Simulation summary

Experiment gives GaAs (F-43m) a volume of 22.59 Å³/atom (diffraction). We ran GFN1-xTB (tight binding) on the gallium arsenide GaAs and found that its volume is 24.1 Å³/atom.

We ran r2SCAN+D3(BJ)-ATM on the sodium indium chloride Na3InCl6 (space group No. 148) and found that its volume is 24.8 Å³/atom.

Experiment gives Mg2Si (Fm-3m) at ambient pressure a volume of 21.34 Å³/atom (diffraction). We ran LDA on Mg2Si (space group Fm-3m) (at 3 GPa) and found that its volume is 19.5 Å³/atom.

Experimentally, Rh (Fm-3m) has a volume of 13.75 Å³/atom (diffraction). When Rh is calculated with mBEEF, the volume is 13.5 Å³/atom.

We ran B3LYP on CdB2O4 (space group No. 66) and found that its volume is 9.7 Å³/atom.

When intermetallic Ti2CoAl3 (space group No. 166) (under 8 GPa pressure) is calculated with SevenNet-l3i5 (machine-learned potential), the volume is 14.0 Å³/atom.

We ran r²SCAN on Ru2Ta2CN (space group No. 6) and found that its volume is 12.6 Å³/atom.

In the lab, NaCuSe (P4/nmm) at ambient pressure shows a volume of 19.11 Å³/atom (diffraction). When NaCuSe (space group Cmcm) (at 8 GPa) is calculated with r²SCAN, the volume is 17.8 Å³/atom.

We ran HSE06 on ordered Si0.75Ge0.25 (space group No. 225) and found that its volume is 15.4 Å³/atom.

We ran BEEF-vdW on the scandium zirconium nitride Sc2ZrN (space group No. 71) and found that its volume is 18.4 Å³/atom.

When MoPt3Zn2 (space group P4/mmm) is calculated with r²SCAN, the volume is 14.5 Å³/atom.

We ran r²SCAN on SnSbO2I (space group No. 107) and found that its volume is 21.1 Å³/atom.